- NbTaRuCo5 (Pmm2): GGA-PBEsol mean atomic volume 12.0 A^3/atom
- Al2In2Ba (#44), (001) in-plane biaxial strain of +1.2%: GGA-PBEsol D(E) averaged from about 0.2 eV below to about 0.2 eV above E_F 0.290 states/eV per atom, E(ε) − E(0) 1.902 meV/atom, average in-plane normal stress (+ tensile, − compressive) 0.978 GPa
- In5GaAs6 (Pm): PET-OMat-S (machine-learned potential) mean atomic volume 28.7 A^3/atom
- spinel hafnium(IV) nitride: GGA-PBEsol Hill shear modulus 96.33 GPa, Young's modulus E in the Hill approximation 254.2 GPa, elastic stiffness constant C11 331.3 GPa, elastic stiffness constant C12 185.8 GPa, elastic stiffness constant C44 116.2 GPa
- wurtzite zinc selenide (#186): GGA-PBEsol calculated E_g (direct) 1.413 eV [lab value: band gap = 2.8 eV (wurtzite, 0 K, direct)]
- In3ScO6 (#146), ε_[11-20] = +2%, uniaxial: LDA cell length a 5.414 Å, cell length c 14.26 Å, crystallographic density D_x 6.590 g/cm^3, mean nearest-neighbor separation 2.088 Å, minimum distance from O to its nearest neighbors 2.049 Å, longest O–neighbour distance in the first coordination sphere 2.272 Å
- HgCdSeTe (#156): GGA-PBE crystallographic density D_x 6.476 g/cm^3, mean nearest-neighbor separation 2.735 Å, cell length a 4.550 Å, cell length c 7.431 Å, mean bond length between the Hg site and its 4 nearest neighbours 2.788 Å
- NaLiB2O4 (I-4), -1.2% uniaxial strain along [110]: SCAN direction-averaged hole mass m_h (harmonic mean) 3.572 m_e
- vacancy-ordered double perovskite cesium platinum iodide: HSE06@PBE calculated E_g (direct) 1.303 eV [lab value: optical gap = 1.3 eV (powder, UV-vis-NIR with integrating sphere)]
- Ti3HfO8 (#71): HSE calculated E_g (direct) 3.542 eV
- Mg2SiO4 (I4/mmm): RPBE calculated E_gap 3.65 eV [lab value: Mg2SiO4 (forsterite, Pnma): band gap = 8.7 eV (300 K, normal-incidence specular reflectance)]
- Mg2CdWTe6 (Pmmn): GGA-PBEsol calculated E_gap 0.00 eV